First-principles data

We ran DFT (LDA) on Cd2SiO4 (Fddd) and found that its elastic constant C33 is 307 GPa, its elastic constant C44 is 22.8 GPa and its elastic constant C66 is 43.0 GPa.

When 2H-ZnS (geometry: r2SCAN) is calculated with G0W0@r²SCAN, the computed electronic band gap is 3.80 eV. In experiments on it, the band gap is 3.91 eV (2H, 2 K, gap at Gamma).

When As1 Cl1 Hg3 S4 (No. 186) is calculated with vdW-DF-cx, the computed electronic band gap is 1.34 eV. In experiments on As1 Cl1 Hg3 S4 (P63mc), the optical gap is 2.41 eV (taken as an indirect gap, at room temperature, from a Tauc plot of absorption, on a single crystal).

When zircon-type TbVO4 is calculated with HSEsol, the bulk modulus B is 149 GPa. In experiments on it, the bulk modulus is 122 GPa (zircon, powder, 300 K, high-pressure synchrotron XRD).

When Heusler Ru2MnGe is calculated with B3LYP (remark: in its own antiferromagnetic order), the total magnetic moment per atom is 0.00 Bohr magnetons per atom.

We ran HSEsol on monoclinic CaSi2O5 and found that its V/N is 9.8 Å3/atom. In the lab, it shows a volume of 10.00 Å³/atom (diffraction).

We ran r²SCAN0 on tetradymite-type Sb2Te2Se and found that its V/N is 31.9 Å3/atom. In the lab, Sb2Te2Se (R-3m) shows a volume of 30.32 Å³/atom (302 K, diffraction).

When CoB (Pnma) is calculated with RPBE, the formation energy per atom is -0.36 eV atom⁻¹.

We ran DFT (PBE) on TlSe-type TlS and found that its V/N is 27.9 Å3/atom. Experiment gives TlS (I4/mcm) a volume of 25.76 Å³/atom (diffraction).

When rock-salt HfN (Fm-3m) is calculated with DFT (PBEsol), the elastic constant C33 is 633 GPa, the elastic constant C44 is 121 GPa and the elastic constant C66 is 121 GPa. When it is measured, the C44 is 150 GPa (rock salt).

We ran MS2 on Cr5B3 (I4/mcm) and found that its formation energy per atom is -0.25 eV atom⁻¹. As measured, it has a formation enthalpy of -248.9 kJ/mol, or -0.3225 eV/atom (tetragonal, 298 K).

We ran r²SCAN+D4 on pyrite-type NiS2 (No. 205) and found that its computed electronic band gap is 0.52 eV. Experiment gives it a band gap of 0.3 eV (vaesite, 300 K, approximate value).

When yttrium gallium garnet (Y3Ga5O12) is calculated with DFT (PBEsol), the electronic dielectric constant is 4.20. In experiments on Y3Ga5O12 (Ia-3d), the electronic permittivity is 3.72 (garnet).

When I6 Pb5 S2 (No. 12) (using the r2SCAN-rVV10 relaxed structure) is calculated with an optimally tuned hybrid with spin-orbit coupling, the computed electronic band gap is 2.42 eV. Experimentally, I6 Pb5 S2 (C2/m) has an optical gap of 2.0 eV (single crystal, 298 K, approximate value, reflectance).

We ran DFT (r2SCAN) on CaC2-type KO2 and found that its V/N is 16.4 Å3/atom. Experiment gives it a volume of 18.16 Å³/atom (diffraction).

When spinel CdCr2S4 (Fd-3m) is calculated with B3LYP, the spin moment at the Cr site is 2.88 μB. In the lab, it shows an ordered moment of 3 μB (normal cubic spinel, single crystal, for Cr, 2 K, SQUID magnetometry).

When Gd3Ga5O12 garnet is calculated with DFT (r2SCAN), the V/N is 11.8 Å3/atom. When it is measured, the volume is 11.87 Å³/atom (diffraction).

When Cd1 O1 (No. 225) is calculated with r²SCAN+D4 (remark: without LO-TO splitting), the highest phonon wavenumber at q = 0 (without LO–TO splitting) is 270 cm⁻¹. Measurements on it find a highest zone-centre phonon of 262 cm⁻¹ (rocksalt, infrared measurements).

When celestine (SrSO4) (No. 62) is calculated with AM05, the unit-cell parameter a is 8.382 angstrom, the b-axis lattice constant is 5.394 angstrom and the length of lattice vector c is 6.904 angstrom. Measurements on it find a = 8.377, b = 5.35, c = 6.873 Å (diffraction, on the paper's own axes).

When Na1 O4 V2 (No. 15) is calculated with vdW-DF2, the V/N is 12.4 Å3/atom. Experimentally, Na1 O4 V2 (C2/c) has a volume of 11.58 Å³/atom (293 K, diffraction).

We ran vdW-DF2 on rock-salt EuS and found that its V/N is 27.2 Å3/atom. As measured, it has a volume of 26.58 Å³/atom (diffraction).

When chalcopyrite LiInTe2 is calculated with BEEF-vdW, the formation energy per atom is -0.64 eV atom⁻¹.

We ran r²SCAN-L on Cs1 S2 Sb1 (No. 14) and found that its formation energy per atom is -0.86 eV atom⁻¹.

We ran vdW-DF-cx on α-quartz-type GaAsO4 (No. 152) and found that its computed smallest direct band-gap energy Eg,dir is 3.41 eV.

When YAG (Y3Al5O12) (Ia-3d) is calculated with revPBE (remark: of the electrons alone, at long wavelengths), the n is 1.90 and the birefringence Δn is 0.000. In the lab, it shows a refractive index of 1.834 (garnet, single crystal, at 589 nm).

When B2 Ba1 Cu1 O5 (No. 5) is calculated with r²SCAN+U, the unit-cell parameter a is 6.468 angstrom, the b-axis lattice constant is 9.171 angstrom, the length of lattice vector c is 4.016 angstrom and the unit cell parameter beta is 96.37 deg. Measurements on it find a = 6.485, b = 9.165, c = 3.971 Å (on the paper's own axes).

We ran rev-vdW-DF2 on h-HoMnO3 and found that its bulk modulus B is 164 GPa.

When CuAl2-type Mn2B is calculated with BLYP, the V/N is 9.2 Å3/atom. Experiment gives Mn2B (I4/mcm) a volume of 9.29 Å³/atom (diffraction).

We ran HSEsol on cerussite (PbCO3) and found that its unit-cell parameter a is 6.071 angstrom, its b-axis lattice constant is 5.135 angstrom and its length of lattice vector c is 8.453 angstrom. In experiments on it, a = 5.182, b = 8.495, c = 6.144 Å (aragonite type, single crystal, 300 K, Pmcn setting, single-crystal XRD, on the paper's own axes).

When tetragonal CsO2 is calculated with optB88-vdW, the V/N is 22.9 Å3/atom. When CsO2 (I4/mmm) is measured, the volume is 24.55 Å³/atom (diffraction).

When antifluorite Rb2O is calculated with optB88-vdW, the computed electronic band gap is 1.36 eV.

We ran BEEF-vdW on Ca1 Mn2 O4 (No. 57) and found that its unit-cell parameter a is 3.252 angstrom, its b-axis lattice constant is 10.146 angstrom and its length of lattice vector c is 9.757 angstrom. When it is measured, a = 3.127, b = 9.899, c = 9.627 Å (2 K, diffraction, on the paper's own axes).